Calculated properties

## Cu3AsS4 [Pmn21], -0.5% biaxial strain in the (001) plane
DFT-PBE results
calculated band gap: 0.00 eV
experimental value: unstrained Cu3AsS4 (Pmn21): band gap 1.24 eV

## CdCoF4 [Cmmm, No. 65]
PBEsol+U results
calculated band gap: 1.87 eV

## monoclinic InGaO3
HSE06@PBE results
calculated band gap: 3.37 eV
experimental value: band gap 3.3 eV (β-Ga2O3 type, approximate)

## InBN2 [P-6m2, No. 187]
DFT-HSE06 results
calculated band gap: 0.00 eV

## high quartz (SiO2)
PBE+D3(BJ) results
calculated band gap: 5.54 eV
experimental value: SiO2 (amorphous, fused silica): band gap 9.0 eV (298 K)

## K2TaBiO6 [Pm, No. 6], on the lattice of K2TaNbO6
DFT-PBEsol results
calculated band gap: 0.00 eV

## Zr2Sn2S7Se [P3m1], at 1 GPa
HSE06@PBE results
calculated band gap: 1.25 eV

## ordered Sn0.625Si0.375 [P-43m, No. 215]
PBE0 results
calculated band gap: 1.05 eV